Computed values

| compound | space group | functional | volume per atom [Å^3/atom] | experiment |
|---|---|---|---|---|
| cubic Laves phase ZrCr2 | - | HSE03 | 14.7 | volume 15.65 Å³/atom (diffraction) |
| BeCd3SeTe3 | R3m | SevenNet-0 (machine-learned potential) | 31.2 | - |
| ScAuSn | P63mc | r²SCAN | 21.5 | ScAuSn (F-43m): volume 22.04 Å³/atom (diffraction) |
| IrAgIn2 | Pmmm, orthorhombic | GGA-PBEsol | 17.9 | - |